First-principles data

When MgO3Zn2 (P3m1, #156) is calculated with PBE, the volume is 12.3 Å³/atom.
When AsCaHg (P63/mmc, #194) is calculated with LDA (remark: doubtful), the density of states within about 0.2 eV of the Fermi level is 0.358 states/eV per atom.
When ordered Sn0.125Si0.375Ge0.5 (P-43m, #215) ((001) biaxial strain, ε = +1%) is calculated with PBEsol, the volume is 23.1 Å³/atom.
In experiments on unstrained Cr3B4 (Immm), the volume is 8.20 Å³/atom (diffraction). When Cr3B4 (Immm) (+4.5% biaxial strain in the (100) plane) is calculated with optB86b-vdW, the volume is 8.4 Å³/atom.
When C3Pb (P-4m2, #115) (using the GeC3 cell parameters) is calculated with rev-vdW-DF2, the theoretical band gap is 0.00 eV.
We ran rigid-ion Morse (force field) on FeAlO3 (R32) (at 4 GPa) and found that its lowest optical phonon at the zone centre (negative if imaginary) is 233.2 cm⁻¹.
We ran LDA on CdTe3Zn2 (P3m1, #156) and found that its shear modulus (Hill average) is 21.40 GPa, its Young's modulus (Hill average) is 56.31 GPa, its elastic constant C11 is 82.72 GPa, its elastic constant C12 is 35.43 GPa and its elastic constant C13 is 32.29 GPa.
We ran PBEsol on SeSn3Te2 (P-3m1, #164) ((0001) biaxial strain, ε = -1.5%) and found that its strain normal to the (0001) plane is 1.573 %.
When a two-dimensional (2D) nanosheet of ordered Sn0.5Ge0.5O2 (-0.8% uniaxial strain along the shortest lattice vector) is calculated with PBEsol, the lattice constant a is 3.007 Å, the lattice constant b is 5.271 Å, the mean distance to the nearest neighbour is 1.962 Å, the height between the outermost atoms is 2.008 Å, the shortest distance from Sn to its first shell of neighbours is 2.060 Å and the longest distance from Sn to its first shell of neighbours is 2.092 Å.
When MoSeTe (P-6m2, #187) (+1.5% [11-20]/[0001] shear strain) is calculated with HSE06@PBE, the theoretical smallest direct gap is 0.798 eV.
We ran HSE06@PBE on Al2Ga2O8Si (Cm, #8) and found that its theoretical smallest direct gap is 5.350 eV.
We ran LDA on B8OsRh3 (Amm2, #38) (-2.4% biaxial strain in (001), no Poisson relaxation) and found that its theoretical band gap is 0.00 eV.
When In2GaAlN4 (P3m1) (at 3 GPa) is calculated with PBE, the change in volume is -1.971 %.
We ran LDA (VWN) on I2P2SbTa (P-6m2, #187) (at 2 gigapascals) and found that its density of states within about 0.2 eV of the Fermi level is 0.410 states/eV per atom.
In the lab, LaCrSb3 (Pbcm) shows an ordered moment of 1.61 μB (single crystal, for Cr, 2 K, SQUID magnetometry). We ran r²SCAN on LaCrSb3 (lanthanum chromium triantimonide) (Pbcm, #57) and found that its density of states within about 0.4 eV of the Fermi level is 0.444 states/eV per atom, its spin polarisation near the Fermi level is 15.22 % and its largest spin moment on one atom is 3.224 μB.
When BaFeHfO4 (I4mm, #107) is calculated with PET-OMat-S (machine-learned potential), the lowest optical phonon at the zone centre (negative if imaginary) is -92.11 cm⁻¹.
We ran PBEsol on ordered MgSn0.5Si0.5O3 (R3, #146) (uniaxial strain ε = +1.5% along [0001]) and found that its lattice constant a is 5.032 Å, its lattice constant c is 13.83 Å, its density is 4.787 g/cm³, its mean distance to the nearest neighbour is 1.886 Å, its shortest distance from Sn to its first shell of neighbours is 2.025 Å and its longest distance from Sn to its first shell of neighbours is 2.119 Å.
When ordered BaZr0.5Ti0.5O3 (P4mm, #99) (uniaxial strain ε = +1% along [100]) is calculated with rigid-ion Morse (force field), the lowest optical phonon at the zone centre (negative if imaginary) is 104.5 cm⁻¹.
We ran PBE on AuCl6Tl2Y (Fm-3m, #225) and found that its density is 4.921 g/cm³, its mean distance to the nearest neighbour is 2.867 Å, its lattice constant a is 10.70 Å and its mean distance from the Tl site to its 12 nearest neighbours is 3.783 Å.
We ran r²SCAN on Ba2Cu3O7Y (Pmmm, #47) (+1.5% [010]/[100] shear strain) and found that its mean distance to the nearest neighbour is 2.069 Å, its shortest distance from Cu to its first shell of neighbours is 1.851 Å and its longest distance from Cu to its first shell of neighbours is 2.274 Å.
We ran LDA on AlN3Sc2 (P-3m1, #164) and found that its theoretical smallest direct gap is 1.722 eV.
We ran PBEsol on rutile GeO2 (P42/mnm) and found that its electron effective mass is 0.23 m_e.
We ran r²SCAN on GeO4Ti (Cmmm, #65) and found that its volume is 10.0 Å³/atom.
We ran WC on Al3CoNi2 (P4/mmm, #123) ((001) biaxial strain, ε = -1%) and found that its magnetic moment is 0.00 μB/atom.